## AlInSc2O6 (R3)
DFT (PBEsol) results
volume: 11 Å³ per atom

## SiC (P6₃/mmc), neutral missing Si atom (v_Si), 48-atom cell, Si-rich
SevenNet-0 (machine-learned potential) results
formation energy: 1.0 eV

## PdIr₂ (I4/mmm), In incorporated on the Ir sublattice (In_Ir), 1 in 18
DFT (PBE) results
lattice constant a: 2.763 Å
lattice constant c: 11.77 Å
mean distance from the doped site to its 12 nearest neighbours: 2.777 Å
change in volume per atom: 1.285 %

## Ta₂O₅ (Cmmm), N incorporated on the O sublattice (N_O) (site 2 of 3), 5% N
DFT (PBE) results
lattice constant a: 3.890 Å
lattice constant b: 13.15 Å
lattice constant c: 3.894 Å
mean distance from the doped site to its 3 nearest neighbours: 2.091 Å
change in volume per atom: 0.565 %

## NbZr₃HfN₅ (Cm), neutral missing Zr atom (v_Zr) (site 3 of 3), 30-atom cell
DFT (PBE) results
density of states within about 0.4 eV of the Fermi level: 0.291 states/eV per atom

## PdCo₂Fe(110) (P4mm), 7.5 Å film
DFT (PBE) results
density of states within about 0.2 eV of the Fermi level: 0.977 states/eV per atom
spin polarisation near the Fermi level: -66.62 %
largest spin moment on one atom: 2.973 μB

## Li2TaNbO6 (Amm2), (010) surface, 13.1 Å film
HSE06@PBE results
electron affinity: 3.5 eV

## Mg4CdZnO6 (P-3m1), neutral Cd-on-Mg antisite (site 2 of 2), 48-atom cell, from the pure elements
DFT (PBEsol) results
formation energy: 4.1 eV

## Mo₃WS₈ (Cm), nanosheet, 1 layer
r2SCAN+rVV10 results
electron effective mass: 0.41 electron masses

## CsCNS (Pnma), (100) surface, 7.9 Å film
revTPSS results
remark: doubtful: it includes the strain energy of another functional's geometry
surface energy: 0.1 J/m²

## rutile TiO₂(100), 6.9 Å film
HSE06 hybrid DFT results
ionization energy: 8.9 eV
observed: TiO2 (P42/mnm): ionisation energy = 8.2 eV ((110) face)

## rocksalt BaO (Fm3̄m)
DFT (PBE) results
shear modulus (Hill average): 35.25 GPa
Young's modulus (Hill average): 90.40 GPa
elastic constant C11: 115.5 GPa
elastic constant C12: 46.04 GPa
elastic constant C44: 35.59 GPa
Poisson's ratio (Hill average): 0.282
observed: shear modulus = 35.4 GPa, C11 = 126.1 GPa (experimental value quoted from Madelung's handbook), C12 = 50.03 GPa (rock salt, 298 K), C44 = 34 GPa (single crystal, single-crystal ultrasonics), Poisson's ratio = 0.297 (isotropic average of measured elastic constants)